Calculated properties

L21 Co₂FeAl, +0.75% uniaxial strain along [111]
functional: SevenNet-0 (machine-learned potential)
strain energy per atom: 0.472 meV per atom
uniaxial stress (tension positive): 1.723 GPa

CoAsS₄ (C2/m, monoclinic)
functional: rVV10
remark: without LO-TO splitting
highest optical phonon frequency at Γ: 355 cm⁻¹

In₃Te₄ (R3̄m, rhombohedral), +1% biaxial strain in the (0001) plane
functional: HSE06+D3(BJ)
computed E_gap: 0.00 eV

Cs₂NiPdCoS₄ (C2/m, monoclinic)
functional: r²SCAN
E_form: -0.89 eV per atom

tetragonal platinum(II) sulfide, +1% uniaxial strain along [100]
functional: r²SCAN
strain energy per atom: 0.954 meV per atom
uniaxial stress (tension positive): 1.641 GPa

PdNi₂In (P4/mmm, tetragonal)
functional: GGA-PBEsol
volume per atom: 13.6 Å³ per atom

Sr₂PdPtSn₆ (Amm2, orthorhombic)
functional: r²SCAN+SOC
computed E_gap: 0.00 eV

Ni2GaGe (P63/mmc)
functional: r²SCAN
E_form: -0.23 eV per atom

chalcopyrite AgGaS2 (I-42d), +1.5% uniaxial strain along [001]
functional: r²SCAN+D3(BJ)
volume per atom: 21.2 Å³ per atom
expt.: unstrained AgGaS2 (I-42d): volume = 21.30 Å³/atom (diffraction)

HfTiAu₂ (P4mm, tetragonal)
functional: r²SCAN+SOC
E_form: -0.55 eV per atom

CaHe₂HfF₆ (Fm3̄m, cubic)
functional: GGA-PBEsol
remark: doubtful
directionally averaged hole effective mass (harmonic mean): 4.564 m_0

AuMgBi (C2/m, monoclinic), on the lattice of AgMgBi
functional: MS-PBEl
D(E) averaged from about 0.2 eV below to about 0.2 eV above E_F: 0.302 states/eV per atom

Li2Zn2PSb (R3m)
functional: SevenNet-0 (machine-learned potential)
lowest zone-centre optic mode frequency (negative when imaginary): 60.58 cm⁻¹

InGa₄BAs₆ (P3m1, trigonal)
functional: GGA-PBEsol
lowest zone-centre optic mode frequency (negative when imaginary): 34.14 cm⁻¹

MgAgInSi (Cm)
functional: GGA-PBEsol
E_form: 0.04 eV per atom

Zr4CoAg (P4/mmm)
functional: r²SCAN
E_form: -0.16 eV per atom

Na₂InSbI₆ (R3, rhombohedral)
functional: PET-OMAD-S (machine-learned potential)
remark: without LO-TO splitting
highest optical phonon frequency at Γ: 142 cm⁻¹

MgZnY₄Sc₂N₂ (I4/mmm, tetragonal)
functional: HSE
remark: doubtful: the cell and its end members may not have kept one structure
mixing energy relative to MgY₂ScN and ZnY₂ScN in the P4/mmm structure: 8.403 meV per atom

ZrAuHg4 (P6/mmm)
functional: SevenNet-l3i5 (machine-learned potential)
G_VRH: 7.49 GPa
E_VRH: 21.75 GPa
elastic stiffness constant C11: 88.71 GPa
elastic stiffness constant C12: 77.36 GPa
elastic stiffness constant C13: 60.49 GPa
elastic stiffness constant C33: 109.8 GPa

Mg₂Pd₃Sb (P3̄m1, trigonal), +1.2% biaxial strain in the (0001) plane
functional: PET-MAD-S 1.6 (machine-learned potential)
strain energy per atom: 2.708 meV per atom
average in-plane normal stress (+ tensile, − compressive): 2.139 GPa

RbAu₃Te₂ (P3̄m1, trigonal)
functional: M06-2X
computed E_gap: 4.53 eV

WGa (Cmcm)
functional: GGA-PBEsol
volume per atom: 15.0 Å³ per atom

AuBiOTe (Cmme, orthorhombic), at 1.5 GPa
functional: PET-MAD-S 1.6 (machine-learned potential)
volume per atom: 21.5 Å³ per atom

CaMgSc4In6 (C2/m)
functional: vdW-DF3-opt1
E_form: -0.38 eV per atom

GaSnSb (P3̄m1, trigonal), +3% uniaxial strain along [1-100]
functional: r²SCAN
mean ε_trans: -0.673 %

MgLa₂ZrO (P4/mmm, tetragonal)
functional: r²SCAN
cell parameter a: 5.314 Å
lattice parameter c: 4.287 Å
D_calc: 5.614 g/cc
mean nearest-neighbor separation: 2.603 Å
avg. distance from La to its 2 NNs: 2.657 Å

Pb₃Sn₂S₄Se (R3m, rhombohedral), +1.6% biaxial strain in the (0001) plane, other dimensions held
functional: r²SCAN
remark: doubtful
mean nearest-neighbor separation: 2.991 Å

Al₃P₂As (Imm2, orthorhombic)
functional: r²SCAN
volume per atom: 21.2 Å³ per atom

Cu₂InSbO₆ (R3, rhombohedral)
functional: r²SCAN
E_form: -1.24 eV per atom

CsCl-type H₄NF, +3% shear strain between [110] and [001]
functional: SevenNet-0 (machine-learned potential)
remark: without LO-TO splitting
highest optical phonon frequency at Γ: 3090 cm⁻¹
expt.: unstrained H4NF (P63mc): highest zone-centre phonon = 2876 cm⁻¹ (powder, Raman spectroscopy)

InGeScTe₃ (C2, monoclinic)
functional: MACE-MPA-0 (machine-learned potential)
remark: doubtful: it relaxed to a cell whose proportions differ from the given one's by over 8%
volume per atom: 31.1 Å³ per atom

MgHfF₆ (Fm3̄m, cubic)
functional: LDA
volume per atom: 15.1 Å³ per atom